At the PBEsol level, Ni6FeMn (P4/mmm, No. 123) (+2.4% biaxial strain in the (110) plane, other dimensions held) shows a calculated band gap of 0.00 eV.
At the HSE06 level, ABW-type AlCsSiO4 shows a calculated band gap of 6.45 eV.
At the PBE0@PBE level, Cd6SeSTe4 (P3, No. 143) (+2.4% uniaxial strain along [1-100]) shows a calculated band gap of 1.75 eV.
According to HSE06@PBE, ZrSi3O8 (P-4m2, No. 115) has a calculated band gap of 6.39 eV.
At the GW (G0W0 from PBE) level, PbSrTi2O6 (P4mm) shows a calculated band gap of 3.31 eV. Measurements on Pb0.5Sr0.5TiO3 (alloy) find an optical gap of 3.55 eV (film).
According to PBE+D2, B1 lithium chloride (+1.6% biaxial strain in the (110) plane) has a calculated band gap of 6.35 eV. Measurements on unstrained LiCl (rock salt, Fm-3m) find a band gap of 9.4 eV (mostly low-temperature values).
According to PW91, cubic trisilicon tetranitride has a calculated band gap of 3.43 eV. Measurements on it find a band gap of 5.05 eV (γ, spinel, direct).
According to HSE03, AlInCu2O4 (P-3m1, No. 164) (+2.4% uniaxial strain along [1-100]) has a calculated band gap of 1.71 eV.
According to LDA (VWN), a freestanding sheet of AlAuSe2 has a calculated band gap of 0.54 eV.
At the HSE06@PBE level, PbZrBa2O6 (P4/mmm, No. 123) (+2.4% biaxial strain in the (001) plane, other dimensions held) shows a calculated band gap of 1.43 eV.
According to HSE06@PBE, ordered Mg0.5Zn0.5O (P3m1, No. 156) (+2% biaxial strain in the (10-10) plane) has a calculated band gap of 3.30 eV. As measured, Mg0.5Zn0.5O (alloy) has a band gap of 4.5 eV (film, metastable solid solution).
According to GFN1-xTB (tight binding), AlB7N8 (Pmm2, No. 25) (at 2 GPa) has a calculated band gap of 0.00 eV.
At the HSE06 level, orthorhombic perovskite barium titanium oxide shows a calculated band gap of 3.88 eV. As measured, BaTiO3 (P4mm) has a band gap of 3.3 eV (n-type).
According to HSE06@PBE, Ga5AlP6 (Cm, No. 8) (+2% biaxial strain in the (100) plane, other dimensions held) has a calculated band gap of 2.03 eV.
According to LAK, GaAlIn4N3P3 (P3m1, No. 156) has a calculated band gap of 0.00 eV.
At the PBE0 level, 2H-Si0.5Ge0.5 (-1.2% uniaxial strain along [11-20]) shows a calculated band gap of 1.54 eV. When Si0.5Ge0.5 (alloy, amorphous) is measured, the optical gap is 1.45 eV (film, hydrogenated a-Si,Ge:H, about 50 at.% Ge, glow discharge, Tauc plot).
According to HSE06@PBE, BiSbS3 (P21/m, No. 11) has a calculated band gap of 0.94 eV.
According to GW (G0W0 from PBE), Ge4SSe2Te (Pm) (+2% biaxial strain in the (001) plane) has a calculated band gap of 1.10 eV.
According to r2SCAN, alpha-gallium mononitride has a calculated band gap of 2.52 eV. Measurements on GaN (P63mc) find a band gap of 3.4 eV (wurtzite, optical).
According to PW91, SiIn (F-43m) has a calculated band gap of 0.00 eV.
At the PBE level, HfPtPbO4 (I4mm, No. 107) shows a calculated band gap of 0.60 eV.
According to PBE, ordered Sc0.75Al0.25N (Pm, No. 6) (-2% biaxial strain in the (010) plane) has a calculated band gap of 0.89 eV.
At the r2SCAN level, B20 osmium monosilicide shows a calculated band gap of 0.62 eV. When OsSi (P213) is measured, the band gap is 0.34 eV (cubic).
At the HSE06@PBE level, Mo2SSeTe2 (P3m1) (+0.75% biaxial strain in the (0001) plane) (remark: doubtful: the step to a band edge, which was taken from another method's bands, may not hold here) shows a calculated band gap of 0.78 eV.